{"compound": "Ag3AlF8", "space_group": "#21", "system": "uniaxial strain ∥ [100]: +2%", "method": "r2SCAN meta-GGA", "average volume per atom [Å³ per atom]": 15.5}
{"compound": "cubic calcium metasilicate perovskite", "system": "(001) plane strained biaxially by -0.75%", "method": "HSE06 hybrid DFT", "average volume per atom [Å³ per atom]": 9.0, "measured": "unstrained CaSiO3 (P-1): volume 12.56 Å³/atom (diffraction)"}
{"compound": "C6H10Se6", "space_group": "#5", "system": "at 6 gigapascals", "method": "HSE06+D3(BJ)", "average volume per atom [Å³ per atom]": 11.2}
{"compound": "chalcopyrite copper gallium telluride", "method": "HSE06 hybrid DFT", "average volume per atom [Å³ per atom]": 27.6}
{"compound": "CrB-type niobium monoboride", "method": "PET-OMAD-S (machine-learned potential)", "average volume per atom [Å³ per atom]": 11.2, "measured": "volume 11.39 Å³/atom (diffraction)"}
{"compound": "ZnSnCl6", "space_group": "#148", "method": "r2SCAN meta-GGA", "average volume per atom [Å³ per atom]": 23.1}
{"compound": "neptunium monophosphide", "space_group": "#194", "method": "r2SCAN meta-GGA", "remark": "doubtful: it relaxed to a cell whose proportions differ from the given one's by over 8%", "average volume per atom [Å³ per atom]": 25.2}
{"compound": "Pd6InSb", "space_group": "#123", "method": "r2SCAN meta-GGA", "average volume per atom [Å³ per atom]": 16.1}
{"compound": "Zr3PdNiCuAl3", "space_group": "P-6", "system": "+1.5% biaxial strain in the (11-20) plane", "method": "r2SCAN meta-GGA", "average volume per atom [Å³ per atom]": 16.9}
{"compound": "ZrSnSe2Te2", "space_group": "#164", "method": "rev-vdW-DF2", "average volume per atom [Å³ per atom]": 28.9}
{"compound": "TaTiSe4", "space_group": "#164", "method": "rev-vdW-DF2", "average volume per atom [Å³ per atom]": 21.6}
{"compound": "rubidium hexafluoroiridate(V)", "space_group": "#166", "method": "r2SCAN meta-GGA", "average volume per atom [Å³ per atom]": 16.2}